Calculated properties

We ran CHGNet 0.3.0 (machine-learned potential) on Ir1 La1 Pd1 (space group Imma, no. 74) ((001)-plane biaxial strain: +1.5%) and found that its volume per atom is 20.0 A^3/atom.
When Cd7 S5 Se1 Te1 (space group R3m, no. 160) is calculated with DFT-PBEsol, the volume per atom is 26.6 A^3/atom.
When K2UF6 (space group P-62m) is calculated with DFT-PBEsol, the volume per atom is 15.2 A^3/atom. Measurements on it find a volume of 15.49 Å³/atom (diffraction).
We ran GFN1-xTB (tight binding) on 1T-TiS2 (space group P-3m1, no. 164) (+2% uniaxial deformation along [0001]) (remark: doubtful: it relaxed to a cell whose proportions differ from the given one's by over 8%) and found that its volume per atom is 17.6 A^3/atom. When unstrained TiS2 (P-3m1) is measured, the volume is 19.14 Å³/atom (diffraction).